Compound; Space group; System; Functional; Remark; Result; experiment
PdRu3Sc4; P4/mmm; point defect Cu(Pd), 1 out of 4; r²SCAN+SOC; -; electronic DOS in a window of about ±0.4 eV centered on the Fermi energy 0.507 states/eV per atom; -
CaLaPt4; F-43m; point defect Ni(Pt), 1 out of 16; r²SCAN+rVV10; -; electronic DOS in a window of about ±0.4 eV centered on the Fermi energy 0.570 states/eV per atom; -
ZrW2MoS8; Cm; neutral W vacancy, 24-atom cell; GFN1-xTB (tight binding); doubtful: it relaxed to a cell whose proportions differ from the given one's by over 8%; electronic DOS in a window of about ±0.4 eV centered on the Fermi energy 0.452 states/eV per atom; -
BeRu4Sn7; Imma; far configuration; PBEsol; -; electronic DOS in a window of about ±0.4 eV centered on the Fermi energy 0.662 states/eV per atom; -
La2Ni2PSb; P-6m2; point defect Sb(P)^0, 24-atom supercell; r2SCAN; -; electronic DOS in a window of about ±0.4 eV centered on the Fermi energy 0.526 states/eV per atom; -
Sc3HfC2S2; P3m1; -; MS-PBEl; -; electronic DOS in a window of about ±0.4 eV centered on the Fermi energy 0.253 states/eV per atom; -
AgPd2Sn2; P-3m1; point defect Sb(Sn), 1 out of 12; PBEsol; -; electronic DOS in a window of about ±0.4 eV centered on the Fermi energy 0.294 states/eV per atom; -
InAlPSb; P3m1; neutral Sb-on-P antisite, 36-atom cell; LAK; -; electronic DOS in a window of about ±0.4 eV centered on the Fermi energy 0.043 states/eV per atom; -
Ag4Sn3Sr2Zn; C222; point defect Eu(Sr), 1 out of 6; PBEsol; -; "electronic DOS in a window of about ±0.4 eV centered on the Fermi energy 0.643 states/eV per atom; spin polarization near the Fermi level 30.29 %; net μ_spin per cell 7.076 Bohr magnetons; highest spin moment of any atom 6.843 Bohr magnetons"; -
La2Cu3Ga4Al; P-4m2; neutral Ga vacancy (site 2 of 3), 30-atom cell; MVS; -; electronic DOS in a window of about ±0.4 eV centered on the Fermi energy 0.473 states/eV per atom; -
YTaCo4B4; P4/mmm; neutral Ta vacancy, 40-atom cell; OFR2; -; electronic DOS in a window of about ±0.4 eV centered on the Fermi energy 0.492 states/eV per atom; -
Ag4CaMg; F-43m; point defect Cd(Mg), 1 out of 4; r²SCAN+D3(BJ); -; electronic DOS in a window of about ±0.4 eV centered on the Fermi energy 0.449 states/eV per atom; -
Bi3Y4; I-43d; point defect Va(Y)^0, 28-atom supercell; r2SCAN; -; electronic DOS in a window of about ±0.4 eV centered on the Fermi energy 0.848 states/eV per atom; -
Mn2CoGe; F-43m; Si substituting for Ge, 1 in 8; PBEsol; doubtful; "electronic DOS in a window of about ±0.4 eV centered on the Fermi energy 0.772 states/eV per atom; spin polarization near the Fermi level 64.67 %"; -
hcp Co; P6_3/mmc; -; LDA; -; "electronic DOS in a window of about ±0.4 eV centered on the Fermi energy 1.123 states/eV per atom; spin polarization near the Fermi level -33.04 %; highest spin moment of any atom 1.575 Bohr magnetons"; ordered moment 1.71 μB (powder, for Co)
WCr4Al; F-43m; Co substituting for Cr, 1 in 16; LDA; -; electronic DOS in a window of about ±0.4 eV centered on the Fermi energy 0.861 states/eV per atom; -
YSc2Hf3N6; C2/m; -; r2SCAN; -; electronic DOS in a window of about ±0.4 eV centered on the Fermi energy 0.233 states/eV per atom; -
S4V5; I4/m; point defect Ru(V) (7-fold site), 6.67% Ru doping; optPBE-vdW; -; electronic DOS in a window of about ±0.4 eV centered on the Fermi energy 0.659 states/eV per atom; -
La2P2PdPt; Amm2; -; PBEsol; -; electronic DOS in a window of about ±0.4 eV centered on the Fermi energy 0.416 states/eV per atom; -
AlLaZn; C2/m; -; r²SCAN+SOC; -; electronic DOS in a window of about ±0.4 eV centered on the Fermi energy 0.488 states/eV per atom; -
PdTe2; P-3m1; Cd substituting for Pd, 11.1% Cd; r2SCAN; -; electronic DOS in a window of about ±0.4 eV centered on the Fermi energy 0.498 states/eV per atom; -
Y3SnTe2; C2/c; I substituting for Te (site 2 of 2), 1 in 12; HSE12s; -; electronic DOS in a window of about ±0.4 eV centered on the Fermi energy 0.309 states/eV per atom; -
AsO4Ru; I4_1md; point defect Va(As)^0, 24-atom supercell; r²SCAN+rVV10; -; electronic DOS in a window of about ±0.4 eV centered on the Fermi energy 0.390 states/eV per atom; -
Al5CuRh6; C2/m; point defect Cu(Rh)^0 (next to 6 Al and 2 Cu), 36-atom supercell; HSE06; -; electronic DOS in a window of about ±0.4 eV centered on the Fermi energy 0.142 states/eV per atom; -